DFT results

formula	space group	functional	remark	heat of formation [eV atom⁻¹]	lab value
LiSrP	P6$_3$/mmc, hexagonal	DFT (PBEsol)	-	-1.01	-
V$_5$Fe$_2$Ru	Cmmm, orthorhombic	PET-OMat-S (machine-learned potential)	-	-0.20	-
Mg6TaNbN6	Amm2	PET-OMat-S (machine-learned potential)	-	-0.78	-
Fe$_3$CoNi	Cmcm, orthorhombic	SOGGA	-	0.04	-
CaMoO4	Cmcm	DFT (PBEsol)	-	-2.52	CaMoO4 (I41/a): formation enthalpy -1541.4 kJ/mol (single crystal, 298 K)
RbLi2AsBr6	R-3	DFT-LDA	-	-1.43	-
AuAg2Sn2Sb	R-3m	PET-OMAD-S (machine-learned potential)	-	0.18	-
Fe$_8$SbAs$_3$	I4mm, tetragonal	hybrid DFT (HSE06)	-	-0.05	-
TiV2RuN4	P-3m1	DFT-LDA	doubtful: it includes the strain energy of another functional's geometry	-1.42	-
Ta$_3$V$_3$N$_4$	P4mm, tetragonal	r2SCAN+SOC	-	-1.07	-
WTiSi$_3$C$_5$	P3m1, trigonal	PET-OMat-S (machine-learned potential)	-	0.04	-
K$_3$VO$_4$	Imm2, orthorhombic	DFT (r2SCAN)	-	-2.29	-
Ti$_8$Mo$_2$NiPt	I4/mmm, tetragonal	OFR2	doubtful: it includes the strain energy of another functional's geometry	-0.26	-
VIrGe	F-43m	optB86b-vdW	-	-0.43	-
Na$_2$HgBr$_4$	Cmmm, orthorhombic	BEEF-vdW	-	-1.24	-
Ba3Sb2S4Te2	R-3m	DFT (r2SCAN)	doubtful: it includes the strain energy of another functional's geometry	-1.36	-
InScO$_3$	R3c, rhombohedral	DFT-LDA	doubtful: it includes the strain energy of another functional's geometry	-2.90	-
Ti3C	Cmmm	WC	doubtful: it includes the strain energy of another functional's geometry	-0.44	-
Y$_2$Rh$_4$AlGa$_3$	Amm2, orthorhombic	optB86b-vdW	doubtful: it includes the strain energy of another functional's geometry	-0.82	-
Zn$_2$Hg$_2$SeTe$_3$	P3m1, trigonal	rev-vdW-DF2	doubtful: it includes the strain energy of another functional's geometry	-0.24	-
Sc$_2$Ge	P$\bar{3}$m1, trigonal	optPBE-vdW	-	-0.27	-
CaZrIr	P4/nmm	DFT (r2SCAN)	-	-0.63	-
cinnabar (HgS)	P3221	DFT-LDA	-	-0.25	formation enthalpy -58.2 kJ/mol (α (cinnabar), 298 K)
Hg$_4$ZnSe$_2$Te$_3$	R3m, rhombohedral	GAM	-	-0.09	-
CdSnN$_2$	R$\bar{3}$m, rhombohedral	MACE-MPA-0 (machine-learned potential)	-	0.35	-
CoPt$_2$Cu	Pmmm, orthorhombic	hybrid DFT (HSE06)	-	-0.39	-
ZnTiO$_3$	Cmc2$_1$, orthorhombic	r2SCAN+D3(BJ)	-	-2.62	ZnTiO3 (R-3): formation enthalpy -309.1 kcal/mol (298 K)
HfSn$_2$GeO$_8$	Pmmm, orthorhombic	DFT (PBEsol)	-	-2.12	-
HfV$_2$N$_3$	P$\bar{6}$m2, hexagonal	BEEF-vdW	-	-1.08	-
ScNi	Pm$\bar{3}$m, cubic	DFT (PBEsol)	-	-0.51	formation enthalpy -89.4 kJ/mol (powder, direct synthesis calorimetry)
Sr$_2$CaRuO$_6$	I4/m, tetragonal	SevenNet-0 (machine-learned potential)	-	-2.21	-
RbBeSb	P$\bar{6}$m2, hexagonal	DFT-LDA	-	-0.24	-